Simulation summary

Calculations on rhombohedral Pd₃Se₂ (R32, #155) (under 2.5 GPa) with hybrid DFT (HSE06) yield an average DOS within approximately ±0.2 eV of the Fermi level of 0.284 states/eV per atom.
With DFT (PBEsol), we obtain for cubic F₆MoNaTl₂ (Fm3̄m, #225) a volume of 15.8 Å3/atom. When it is measured, the volume is 16.17 Å³/atom (diffraction).
Calculations on rhombohedral Ge₄SSe₂Te (R3m, #160) with hybrid DFT (HSE06) yield a calculated band-gap energy of 0.56 eV.
With optB88-vdW, we obtain for tetragonal Al₂GaN₄Sc (P4mm, #99) (under 6 GPa) a calculated band-gap energy of 0.74 eV.